{"formula": "Co3Ni3Ir", "sg": "No. 176", "xc": "DFT-r2SCAN", "Co 3d orbital occupancy per atom": 7.7, "occupied Co 3d band centre relative to EF [eV]": -2.92, "Ni 3d orbital occupancy per atom": 8.8, "occupied Ni 3d band centre relative to EF [eV]": -2.42, "Ir 5d orbital occupancy per atom": 8.1, "occupied Ir 5d band centre relative to EF [eV]": -3.66}
{"formula": "K4InNp3S8", "sg": "No. 166", "xc": "r²SCAN+rVV10", "density of states at the Fermi energy including spin-orbit interaction [per eV per atom]": 0.24}
{"formula": "SrMg3Zn3", "sg": "No. 176", "xc": "DFT-r2SCAN", "real permittivity ε′ at 633 nm": -20, "ε″(633 nm)": 20}
{"formula": "Dy2Fe17C3", "sg": "No. 166", "xc": "DFT-r2SCAN", "single-crystal elastic constant C11 [GPa]": 255, "single-crystal elastic constant C12 [GPa]": 94.6, "single-crystal elastic constant C13 [GPa]": 96.7, "single-crystal elastic constant C33 [GPa]": 308, "single-crystal elastic constant C44 [GPa]": 77.7, "single-crystal elastic constant C14 [GPa]": -0.6}
{"formula": "SrZn2", "sg": "P6/mmm", "xc": "DFT-r2SCAN", "distance between nearest zinc atoms [Å]": 2.60, "shortest Sr–Zn bond length [Å]": 3.36}
{"formula": "FeSiO3", "sg": "P21/c", "xc": "r²SCAN+U", "net magnetization [μB/atom]": 0.00}
{"formula": "Mn3Rh2Se8", "sg": "No. 12", "xc": "DFT-r2SCAN", "electron effective mass along [010] [m_e]": 0.54, "electron effective mass along the c axis [m_e]": 0.56, "me* (⊥ bc) [m_e]": 1.4}
{"formula": "LiTaO3", "sg": "Pnma", "experiment": "LiTaO3 (rhombohedral, R3c): formation enthalpy = -1416 kJ/mol (powder, 298 K, oxide melt solution calorimetry with thermochemical cycle); LiTaO3 (trigonal, R3c): density = 7.45 g/cm³ (single crystal, 298 K)", "xc": "DFT-r2SCAN", "energy above hull (E_hull) [meV/atom]": 23, "E_coh [eV/atom]": 6.53, "ρ_calc [g/cm^3]": 7.42, "spin-orbit-corrected formation energy per atom [eV/atom]": -2.920}
{"formula": "CaMnTe2", "sg": "No. 164", "xc": "r²SCAN+rVV10", "single-crystal elastic constant C11 [GPa]": 81.5, "single-crystal elastic constant C12 [GPa]": 32.6, "single-crystal elastic constant C13 [GPa]": 27.6, "single-crystal elastic constant C33 [GPa]": 97.4, "single-crystal elastic constant C44 [GPa]": 30.3, "single-crystal elastic constant C14 [GPa]": -8.4}
{"formula": "YTi2Al20", "sg": "No. 227", "xc": "DFT-r2SCAN", "N(EF) [per eV per atom]": 0.29}
{"formula": "Rb3Ho3US8", "sg": "R-3m", "xc": "DFT-HSE06", "remark": "4f levels left out", "calculated minimum direct energy gap [eV]": 2.75}
{"formula": "Ni8RuPt2", "sg": "No. 2", "xc": "DFT-r2SCAN", "unscreened plasma frequency [eV]": 4.35, "rms electron group velocity at EF [×10⁵ m/s]": 2.98, "ρ0λ product [×10⁻¹⁶ Ω m²]": 10.1, "lowest plasma frequency ωp [eV]": 4.20, "largest principal plasma frequency [eV]": 4.52, "product of resistivity and electron mean free path along the most favourable axis [×10⁻¹⁶ Ω m²]": 9.42}